Calculated properties

At the PBEsol level, normal spinel Mg2TiO4 (remark: without LO-TO splitting) shows a top zone-centre optical mode of 766 cm^-1. Measurements on Mg2TiO4 (alloy, Fd-3m) find a highest zone-centre phonon of 728 cm⁻¹ (Raman spectroscopy).
According to PBEsol, Al3S4 [#227] (remark: without LO-TO splitting) has a top zone-centre optical mode of 397 cm^-1.
At the PBEsol level, BaSnTi2O6 [#8] (remark: doubtful: it relaxed to a cell whose proportions differ from the given one's by over 8%; without LO-TO splitting) shows a top zone-centre optical mode of 682 cm^-1.
According to PBEsol, WRu4 [I4/m] (remark: without LO-TO splitting) has a top zone-centre optical mode of 212 cm^-1.